Within r2SCAN, Zr$_4$Co$_7$Ge$_6$ in #229 is found to have an average DOS within approximately ±0.4 eV of the Fermi level of 0.517 states/eV per atom.
CuGePS in #160 was studied in PET-OMAD-S (machine-learned potential), where its mean atomic volume equals 18 Å³/atom.
OsIn$_3$ in #136 was studied in HSE06, where its computed minimum direct band gap equals 1.267 eV and its hole effective mass m$_h$* harmonically averaged over directions equals 0.462 m_e.
Within LDA, orthorhombic molybdenum digermanide is found to have an average DOS within approximately ±0.4 eV of the Fermi level of 0.163 states/eV per atom.
Within DD-PBE0, zinc-blende aluminium nitride (at 9 GPa) is found to have a computed minimum direct band gap of 6.440 eV. Measurements on AlN (F-43m) find a smallest direct gap of 5.93 eV (film, spectroscopic ellipsometry).
Within HSE06, strontium tin oxide (SrSnO$_3$) in #74 (at 2.5 GPa) is found to have a computed E$_g$ of 3.7 eV. Experiment gives SrSnO3 (Pnma) an optical gap of 3.88 eV (298 K, direct allowed transition, undoped, UV-visible absorption).
Within evGW0@r²SCAN, BTe$_3$O$_3$F$_{15}$ in #176 (+1.5% (0001) biaxial strain) is found to have a computed minimum direct band gap of 9.697 eV.
Within r2SCAN, ordered Sc$_3$P$_2$Se$_{0.5}$S$_{0.5}$ in #5 is found to have a mean distance between the phosphorus site and the 6 closest atoms of 2.644 Å.
Within PBEsol+SOC, CoNi$_5$ in #189 is found to have a magnetic moment per atom of 0.8 μ_B/atom.
delafossite CuAlO2 in R-3m was studied in LAK, where its computed minimum direct band gap equals 3.061 eV.
LiGeBiS$_3$ in #156 was studied in PBEsol, where its hole effective mass m$_h$* harmonically averaged over directions equals 1.144 m_e, its modulus of rigidity (Hill average) equals 28.31 GPa, its polycrystalline Young's modulus (Hill) equals 71.41 GPa, its elastic stiffness coefficient c$_{11}$ equals 100.1 GPa and its elastic stiffness coefficient c$_{12}$ equals 33.35 GPa.
NdSiO in C2/m was studied in HSE06 (remark: not the ground state; doubtful: the result may owe much to the strain of another method's geometry), where its computed E$_g$ equals 0.7 eV.
Mn$_3$GeSn$_2$ in #191 (magnetic ordering: ferromagnetic) was studied in r2SCAN, where its cell length a equals 5.201 Å, its lattice parameter c equals 4.632 Å, its density equals 7.266 g/cm^3 and its average nearest-neighbor distance equals 2.654 Å.
ordered TiReS$_{3.5}$Te$_{0.5}$ in #6 was studied in r²SCAN+rVV10, where its average DOS within approximately ±0.4 eV of the Fermi level equals 0.285 states/eV per atom.
MgIrRhAl in #216 (+2% (001) biaxial strain) was studied in SOGGA, where its mean atomic volume equals 14 Å³/atom.
FeSi-type PtAl (uniaxially strained by -0.8% along [001]) was studied in r2SCAN, where its density equals 12.74 g/cm^3, its average nearest-neighbor distance equals 2.587 Å, its minimum first-shell coordination distance d$_{min}$ of Pt equals 2.587 Å, its distance from Pt to its farthest first-shell neighbor equals 2.622 Å and its average lateral strain equals 0.253 %. Experiment gives unstrained PtAl (P213) a density of 12.8 g/cm³ (X-ray).